DFT results

* PbHg2Zn2S5 in Imm2: MACE-MPA-0 (machine-learned potential) bulk elastic modulus 44 GPa
* C15 CaAl2 in Fd-3m: PBEsol electronic density of states near the Fermi level (within about 0.2 eV) 0.455 states/eV per atom, ħω_p (directional average) 5.883 eV, direction-averaged ρλ 11.36 10⁻¹⁶ Ω m²
* Pb3Cd2Se5 in C2/m, -1% biaxial strain in the (001) plane: MACE-MPA-0 (machine-learned potential) average volume per atom 27.3 Å³ per atom
* B2NP in P-6m2: r2SCAN+rVV10 C13 2.28 GPa, C33 33.99 GPa, C44 9.35 GPa
* NbSi3C2Ge2 in Amm2, at 2.5 GPa: rev-vdW-DF2 electronic density of states near the Fermi level (within about 0.2 eV) 0.319 states/eV per atom
* Ba2NiGaF9 in P2_1: r2SCAN magnetic moment 0.15 μB per atom
* C40 TaGe2, +2.25% biaxial strain in the (0001) plane: PBEsol average volume per atom 16.4 Å³ per atom [measured: unstrained TaGe2 (P6222): volume 15.79 Å³/atom (diffraction)]
* AlIn2GaO6 in R3: HSE06@PBE calculated band gap 3.77 eV
* Co3NiSi8 in I4/mmm, -2% biaxial strain in the (001) plane: PBEsol electronic density of states near the Fermi level (within about 0.4 eV) 0.264 states/eV per atom
* MgZn2O3 in P3m1, -2% biaxial strain in the (0001) plane: rigid-ion Morse (force field) (remark: without LO-TO splitting) maximum zone-center phonon frequency (no LO-TO splitting) 718 1/cm
* HfGe2SiO8 in Pmmm: SevenNet-l3i5 (machine-learned potential) G_H 116.7 GPa, VRH Young's modulus 297.7 GPa, ν_H 0.276, longitudinal acoustic velocity (polycrystalline average) 7.599 km/s, polycrystalline transverse sound velocity 4.227 km/s, elastic Debye temperature θ_D 646.9 K
* TaNbC2 in P-3m1: PW91 (remark: doubtful: it includes the strain energy of another functional's geometry) formation energy per atom -0.61 eV/atom
* Zr2N2ClBr in Pmm2, on the lattice of Ti2N2ClBr: r2SCAN calculated band gap 2.49 eV
* TiTaCo8Cu2 in R3m: vdW-DF-C09 magnetic moment 0.48 μB per atom
* Rb3Bi2 in C2/c: vdW-DF-cx (remark: doubtful: it includes the strain energy of another functional's geometry) formation energy per atom -0.36 eV/atom
* stishovite (SiO2): PBEsol total-energy difference E − E_P41212 60.60 meV/atom
* ScBiAl2O6 in P4/mmm: MACE-MPA-0 (machine-learned potential) frequency of the lowest Γ-point optical mode (negative values denote imaginary frequencies) -252.3 1/cm
* B2 NbRu in Pm-3m: PBEsol average volume per atom 15.4 Å³ per atom [measured: volume 16.14 Å³/atom (diffraction)]
* BaHfS3 in P6_3/mmc: PBE (remark: doubtful: the cell is unstable against strain in DFT) C11 76.20 GPa, C12 27.73 GPa, C13 10.65 GPa, C33 119.9 GPa, C44 -13.63 GPa
* InGaSe2, two-dimensional structure, +2% biaxial strain in its plane: PBEsol calculated band gap 1.29 eV
* Ag3V2CrO6 in C2/m: r2SCAN magnetic moment 0.00 μB per atom
* Mg2CdGe3O6 in Cm, at 6 GPa: PBEsol unit-cell edge length a 13.12 Å, unit-cell edge length b 2.985 Å, unit-cell edge length c 7.534 Å, density 5.352 g/cm3, average nearest-neighbor distance ⟨d_NN⟩ 1.945 Å, smallest first-neighbour distance of germanium 1.851 Å
* InGa3SeS3 in P3m1, -1% uniaxial strain along [0001]: PBE+D3(BJ) (remark: without LO-TO splitting) maximum zone-center phonon frequency (no LO-TO splitting) 336 1/cm
* Ti2CNb in R-3m, at 2 GPa: PBEsol calculated band gap 0.00 eV
* Li2FeO3 in Cmc2_1: PBEsol maximum site-projected spin moment 2.650 μB
* K2PtBr6 in Fm-3m, at 2 GPa: PBE calculated E_g^dir 0.880 eV
* akimotoite (MgSiO3) in R-3: HSE06@PBE calculated E_g^dir 7.775 eV [measured: MgSiO3 (enstatite, Pbca): band gap 8.8 eV (300 K, normal-incidence specular reflectance)]
* InGaN2 in P3m1: GW (G0W0@PBE) calculated E_g^dir 0.783 eV [measured: In0.5Ga0.5N (alloy, wurtzite, P63mc): band gap 1.75 eV (film, 295 K, optical absorption)]
* BO2N, two-dimensional structure, +0.5% uniaxial strain in its plane, at right angles to a shortest lattice vector: LDA (remark: doubtful) ionization potential (IP) 7.76 eV
* Pt2NiAg2Cu7 in Pmm2, +1% biaxial strain in the (001) plane: SevenNet-l3i5 (machine-learned potential) average volume per atom 13.6 Å³ per atom
* Cd2Hg2STe3 in Pm, +1.2% biaxial strain in the (100) plane: Stillinger-Weber (force field) average volume per atom 31.7 Å³ per atom
* MnSi2 in I4/mcm: PBE electronic density of states near the Fermi level (within about 0.2 eV) 0.603 states/eV per atom